Task: estimate the r²SCAN result for Mn4RhS8 (R3m).
Answer: maximum on-site magnetic moment 3.97 μB, spontaneous magnetization 0.24 T, magnitude of the spin polarization at the Fermi level 100 % and energy change from FM to the most stable non-FM ordering -7 meV per magnetic atom

Q: What does Boltzmann equation in r2SCAN+rVV10 give for Mg5SeS4 (I4/m) (temperature: 300)?
A: The isotropic average of the lattice thermal conductivity tensor at 300 K (Boltzmann transport, r2SCAN meta-GGA) is 7.15 W/(m·K), the lattice contribution to the thermal conductivity along the least conducting axis at 300 K, calculated by solving the BTE with the r²SCAN functional is 6.81 W/(m·K), the κL anisotropy (max/min) at 300 K from the r²SCAN phonon BTE is 1.15, the average relative linewidth ⟨Γ/ω⟩ at 300 K from the r2SCAN phonon Boltzmann equation is 1.67 % and the relative coherence contribution to the lattice thermal conductivity at 300 K (BTE, r2SCAN) is 6.31 %.

Task: estimate the Boltzmann equation in the hybrid HSE06, with Ba's mass set to 40 result for BaLa2ZnO5 (I4/mcm) (temperature: 300, mass of: Ba, mass: 40.0).
Answer: proportion of lattice thermal conductivity due to interband phonon tunnelling at 300 K (Boltzmann transport, HSE06, modified mass for one element) 23.38 %, 4ph share of the total scattering rate of heat-carrying phonons at 300 K (HSE06 phonon BTE, mass substitution on one element) 13.6 %, phonon mean free path at 50% cumulative lattice thermal conductivity at 300 K (BTE, HSE06, one element's mass changed) 12.3 nm, κ_lat(300 K) along the a axis from the BTE with HSE06 force constants and mass substitution on one element 2.18 W/(m·K), BTE-calculated LTC along the b axis at 300 K using the HSE06 hybrid functional with one element assigned a different mass 2.18 W/(m·K) and c-axis lattice thermal conductivity κl at T = 300 K from Boltzmann transport with the HSE06 hybrid functional and a modified mass for one element 2.39 W/(m·K)

Q: What does GGA-PBEsol give for Ba2Rh2Sn (Immm)?
A: The resistivity of a square wire of width 8 nm at 300 K is 74.0 μΩ·cm.

Q: What does r2SCAN, intrinsic part, bands filled at 300 K give for Nb3Al2C (P4132)?
A: The σSH (r2SCAN, spin ∥ spin current) is 0 ħ/e S/cm and the σSH (r2SCAN) is -62 ħ/e S/cm.

Task: estimate the rev-vdW-DF2 result for YC (C2/m).
Answer: formation enthalpy -0.33 eV/atom

Task: estimate the r²SCAN result for the (100) surface of Mg2HgSe3 (Cmc21).
Answer: specific surface energy 0.33 J m-2

Task: estimate the AMSET without the carriers' screening of phonons (r2SCAN's bands fitted to HSE06's, with spin-orbit coupling) result for Zn2SiTe4 (I-4) (temperature: 600, bands: hse06, carriers: electrons, doping: 19).
Answer: AMSET-predicted Seebeck coefficient α at 600 K for 10¹⁹ cm⁻³ electron doping -345 μV K⁻¹

Q: What does r²SCAN give for DyPaO4 (I4_1/amd)?
A: The modulus of rigidity is 90 GPa and the Young modulus is 238 GPa.

Q: What does harmonic phonons in HSE06 (as a correction to r2SCAN's) give for GaSbO4 (Cmmm)?
A: The average phonon frequency (HSE06) is 411.9 cm-1, the ZPE (HSE06) is 76.6 meV per atom, the wavenumber of the softest cell-doubling phonon with the HSE06 hybrid functional (negative when imaginary) is 97 cm-1 and the highest phonon frequency calculated with HSE06 is 834 cm-1.

Q: What does r2SCAN+U give for WO2F (C2/c) (remark: without scattering by spins)?
A: The a-axis lattice thermal conductivity κ_lat at 300 K (r2SCAN+U, phonon BTE) is 10.90 W/(m·K), the lattice thermal conductivity along the b axis at 300 K (BTE, r2SCAN+U) is 12.57 W/(m·K), the c-axis lattice thermal conductivity at 300 K from the Boltzmann transport equation with r2SCAN+U is 12.89 W/(m·K), the largest eigenvalue of κ_lat (r2SCAN+U, phonon BTE, T = 300 K) is 12.89 W/(m·K) and the average κL at 300 K without isotope scattering (r2SCAN+U, phonon BTE) is 11.88 W/(m·K).

Task: estimate the r2SCAN+rVV10 result for Tl5Cd2Te5 (C2/m).
Answer: mass density 7.69 g/cm³, ΔE vs. competing phases 44 meV per atom, energy of cohesion 2.60 eV/atom and total DOS at the Fermi energy 0.22 per eV per atom

Q: What does Boltzmann equation in r2SCAN give for barium tetragermanate-type BaSi4O9 (P321)?
A: The relative coherence contribution to the lattice thermal conductivity at 300 K (BTE, r2SCAN) is 10.42 % and the average relative linewidth ⟨Γ/ω⟩ at 300 K from the r2SCAN phonon Boltzmann equation is 0.80 %.

Q: What does r2SCAN+rVV10 give for Na5InS4 (P21/m)?
A: The modulus of rigidity is 13 GPa and the Young modulus is 33 GPa.

Task: estimate the DD-RSH-CAM with spin-orbit coupling result for ZnCN2 (I-4m2).
Answer: computed VBM–CBM gap 5.70 eV
In the lab, ZnCN2 (I-42d) shows a band gap of 4.32 eV (indirect gap).

Task: estimate the r²SCAN result for DyFe5B2 (Immm).
Answer: mass density 8.21 g/cm³, ΔE vs. competing phases 24 meV per atom and total DOS at the Fermi energy 0.37 per eV per atom

Task: estimate the a thermal average over PBEsol's bands (fitted to HSE06's) result for Al5C3N (P63/mmc).
Answer: electron conductivity effective mass (HSE06) 0.362 m_e

Q: What does phonons alone in r2SCAN, at 300 K give for Sc4As3Se (Cmmm)?
A: The electron mean free path λ at 300 K (r2SCAN, with any SOC correction) is 14.3 nm and the ρph(300 K) is 16.50 μΩ·cm.

Q: What does r²SCAN give for the (11-1) surface of Ba6AgO2 (C2/c) (remark: perhaps lowered by a distortion)?
A: The specific surface energy is 0.26 J m-2.

Task: estimate the r2SCANh result for MgZn3Te4 (I-42m).
Answer: computed Eg^dir 2.53 eV, computed E_gap with SO coupling 2.25 eV, mass density 5.09 g/cm³ and ΔE vs. competing phases 13 meV per atom
In experiments on MgZn3Te4 (alloy, F-43m), the band gap is 2.4 eV (UV-vis-NIR transmittance).

Q: What does r²SCAN give for CuGeAsSe (Pmn2_1) (temperature: 300) (remark: without scattering by electrons)?
A: The maximum directional lattice thermal conductivity at 300 K from the Boltzmann transport equation with r2SCAN is 11.37 W/(m·K), the directionally averaged lattice thermal conductivity κl at 300 K for a monoisotopic composition (Peierls–Boltzmann equation, r2SCAN) is 9.93 W/(m·K), the phononic thermal conductivity κph parallel to the crystallographic a axis at 300 K from the BTE at the r2SCAN level is 11.37 W/(m·K), the lattice contribution to the thermal conductivity along b at 300 K (Boltzmann transport, r2SCAN meta-GGA) is 8.83 W/(m·K) and the lattice thermal conductivity along [001] at 300 K obtained by solving the BTE with r2SCAN force constants is 9.15 W/(m·K).

Q: What does r²SCAN give for the (10-11) surface of Hf3OsCu2 (P-3m1)?
A: The specific surface energy is 2.10 J m-2.

Task: estimate the r2SCAN+rVV10 result for Cu3VSe4 (P-43m).
Answer: maximum directional lattice thermal conductivity at 300 K from the Boltzmann transport equation with r2SCAN 7.80 W/(m·K)

Q: What does HSE06 with spin-orbit coupling where it matters, at 300 K give for HgGa4As4S (I-4) (carriers: electrons)?
A: The HSE06 electron DOS mass is 0.06 m_e.

Q: What does r2SCAN+U give for NiHfF6 (R-3)?
A: The magnetization M is 0.00 Bohr magnetons per atom.

Q: What does r²SCAN give for Hf5O2N5 (C2/m)?
A: The phonon-limited resistivity along the most conductive direction at 300 K is 22.82 μΩ·cm.

Q: What does r2SCAN+rVV10 give for Li2TeCl6 (P-31m)?
A: The bulk modulus B0 is 17 GPa.

Task: estimate the r2SCAN+U+V result for BaCuZnF7 (P2_1/c) (element: Cu).
Answer: mean Hubbard parameter U from r2SCAN linear-response calculations 5.22 eV and average metal–ligand intersite Hubbard V from linear response (r2SCAN) 1.07 eV

Task: estimate the r2SCAN+rVV10 result for cubic spinel CuIn5S8.
Answer: formation enthalpy -0.75 eV/atom

Q: What does the Boltzmann equation for a metal (on r2SCAN's electron-phonon coupling, with PBEsol's spin-orbit correction) give for Pt2PdSi (C2/m) (spin-orbit: if heavy)?
A: The ρph(300 K) is 32.36 μΩ·cm, the ρph(300 K) along the best-conducting direction (r2SCAN, SOC-corrected where applicable) is 25.76 μΩ·cm, the r2SCAN electrical resistivity anisotropy ratio (max/min, including any SOC correction) is 1.54, the electron mean free path λ at 300 K (r2SCAN, with any SOC correction) is 15.3 nm, the Drude momentum relaxation time of electrons at 300 K in r2SCAN, with any spin-orbit coupling correction included is 33.6 fs and the r2SCAN resistivity of a square wire of width 8 nm at 300 K, including any spin-orbit correction is 89.2 μΩ·cm.

Task: estimate the r2SCAN+rVV10 result for CdZnSe2 (Pna21).
Answer: magnetization M 0.00 Bohr magnetons per atom

Q: What does r²SCAN give for Y3Cu2Ge4 (C2/m)?
A: The phonon-limited resistivity at 300 K along the most conductive direction (r2SCAN) is 33.37 μΩ·cm, the resistivity anisotropy ρ_max/ρ_min (r2SCAN) is 2.80, the ρph(77 K) from Ziman's formula with r2SCAN is 8.10 μΩ·cm, the temperature coefficient of the phonon-limited resistivity at 300 K in r2SCAN is 0.355 % per K, the electron transport lifetime τtr at 300 K (Drude model, r2SCAN) is 10.1 fs and the ħω_p (r²SCAN) is 3.23 eV.